Computed values

Crystal, Space group, Case, Method, Remark, Result, lab value
rock-salt NaBr, Fm-3m, "(110) surface, 10.6 Å film", SCAN, doubtful: it includes the strain energy of another functional's geometry, surface energy σ 0.33 J m⁻², "NaBr (Fm-3m): surface energy = 0.178 J/m² ((001) face, extrapolated to 0 K, cleavage or contact angle)"
MnRuP2, "Pmn21, No. 31", -, MACE-MPA-0 (machine-learned potential), -, min. optical phonon freq. at Γ (imag. as negative) 111.0 1/cm, -
CuP2, P21/c, "neutral Cu interstitial, 24-atom cell, P-rich", r2SCAN+D3(BJ), doubtful: it includes the strain energy of another functional's geometry, formation enthalpy 2.21 eV, -
half-Heusler ZrPdSn, -, -, vdW-DF-cx, doubtful: it includes the strain energy of another functional's geometry, ΔEf -0.82 eV/atom, -
BiAsSb2Se3Te3, Pm, -, PBE+D3(BJ), -, ρ 6.718 g/cm3; ⟨dNN⟩ 2.872 Å; a-axis lattice constant 7.156 Å; b lattice parameter 4.116 Å; c-axis length 19.40 Å; conventional unit-cell parameter β 97.01 degrees, -
NaCl, -, "(110) surface, 7.9 Å slab", PBE+D3, -, electron affinity 2.00 eV, NaCl (Fm-3m): electron affinity = 0.8 eV (published photoelectric threshold minus luminescence-excitation gap)
2H graphite (C), -, "B_C center (site 1 of 2), biaxial ε∥ = +3% on (0001), doping level 1/48", r2SCAN+rVV10, -, ΔE_sub 0.32 eV, -
CSi3, "P3m1, No. 156", "(11-20) surface, 10.1 Å slab", LDA, -, electronic density of states near the Fermi level (within about 0.2 eV) 0.181 states/eV per atom, -
LiGaAsI, "R3m, No. 160", "(11-20) surface, 6.2 Å slab", GGA-PBE, -, surface energy σ 0.36 J m⁻², -
Li4NH, "I41/a, No. 88", -, CHGNet 0.3.0 (machine-learned potential), -, volume 9.7 Å3/atom, "volume = 9.79 Å³/atom (293 K, diffraction)"
LaAu, Cmcm, "Cu substituting for Au, under -0.5% of biaxial strain in the (001) plane, 1 in 12", GGA-PBEsol, -, electronic density of states near the Fermi level (within about 0.4 eV) 0.850 states/eV per atom, -
NbNO, "I41md, No. 109", "(110) surface, 4.2 Å slab", GGA-PBEsol, -, electron affinity 4.57 eV, -
epsilon-TaN, "P-62m, No. 189", "(10-10) surface, 16.3 Å slab", GGA-PBE, -, electronic density of states near the Fermi level (within about 0.2 eV) 0.226 states/eV per atom, -
GeSiN2O, "P21, No. 4", "(001) surface, 4.8 Å slab", HSE, -, electron affinity 3.49 eV, -
Os, P63/mmc, "Ag substituting for Os, 1 in 36", RPBE, doubtful: it includes the strain energy of another functional's geometry, ΔE_sub 2.34 eV, -
orthorhombic GeS, Pnma, "sheet, 1 layer", LDA, -, IP 5.07 eV, "GeS (orthorhombic (GeS-type, Pnma)): ionisation energy = 5.7 eV (photoemission)"